Compound	Space group	Functional	Average volume per atom [A^3/atom]	experiment
thorium iridium hydride ThIr$_{2}$H$_{2}$	P6/mmm	r²SCAN+rVV10	13.1	-
nickel antimonide Ni$_{4}$Sb	C2/m	r2SCAN	12.1	-
BeGa$_{2}$As$_{2}$I$_{2}$	P-42$_{1}$m	r²SCAN+rVV10	26.3	-
NaLaTiO4	P4/nmm	r2SCAN	13.2	-
Li2MgGeO4	P21/c	r2SCAN	11.1	-
AuCu3-type LaPb$_{3}$	-	PBE	30.8	volume = 30.16 Å³/atom (diffraction)
PaSn$_{2}$O$_{4}$Cl	P4/mmm	r2SCAN	16.4	-
Li2SeO4	Fddd	r²SCAN+D4	11.0	Li2SeO4 (R-3): volume = 12.41 Å³/atom (diffraction)